Calculated properties

Formula  Space group  Case  Theory  Remark  Computed E_gap [eV]  lab value
SnCaSr (110)  No. 216  13.6 Å film  WC  -  0.31  -
ZnGeCS  No. 156  -  DFT (r2SCAN)  -  1.51  -
Hf5SSe8Te  Cm  -  HSE03  -  0.85  -
Sc3Ta2NbC6  -  (010) film, about 14 Å thick ({11-20} on the underlying hexagonal axes), with Hf for the outermost Sc  hybrid DFT (HSE06)  -  0.00  -
PtTiSe4  No. 12  -  r2SCAN+rVV10+SOC  -  0.39  -
AgLa3Mg2 (110)  No. 123  11.0 Å film  SG4  -  0.00  -
SnF3 (001)  No. 225  8.7 Å film  DFT (r2SCAN)  -  4.30  -
GeSi3 (100)  No. 59  7.8 Å film, hydrogen-capped  HISS  -  2.16  -
tetragonal TiPbO3  -  -  RS-DDH  -  3.20  -
Pd4NiAl5  P4/mmm  (110) surface, 4.2 Å film  DFT (r2SCAN)  -  0.00  -
GaEr3O  No. 221  -  hybrid DFT (HSE06)  -  0.00  -
Al3RuSc2 (10-10)  No. 194  9.1 Å film  DFT-PBEsol  -  0.00  -
CrNa3O4 (100)  No. 121  12.5 Å film  DFT (r2SCAN)  doubtful  0.00  -
AlCu5Ni2Pt2 (100)  No. 5  6.3 Å film  hybrid DFT (HSE06)  -  0.00  -
La2Pd2Pt4Ga  C2  -  DFT-PBEsol  -  0.00  -
Ca3Pd2In3Ge  P-62m  (10-10) surface, 13.1 Å film  DFT-PBEsol  -  0.00  -
SiSn  I213  (001) surface, 7.1 Å film, hydrogen-capped  hybrid DFT (HSE06)  -  0.66  -
Cs4BiSbO5  Cm  -  optB88-vdW  -  2.68  -
InPt4Fe3  No. 47  -  r2SCAN+rVV10  -  0.00  -
orthorhombic Cu2BaSe2 (001)  -  10.6 Å film  hybrid DFT (HSE06)  -  1.55  bulk Cu2BaSe2 (Pnma): band gap 1.63 eV (diffuse reflectance)
MoTa2Ge2Si4 (001)  No. 5  13.2 Å film  r2SCAN+SOC  -  0.00  -
Cd2Ag3CuGe2S4Se4  No. 5  -  hybrid DFT (HSE06)  -  1.18  -
Sc3Zn2Ga  P-3m1  (11-20) surface, 7.0 Å film  hybrid DFT (HSE06)  -  0.00  -
GaInAsSb (110)  No. 99  16.1 Å film  HISS  -  0.00  -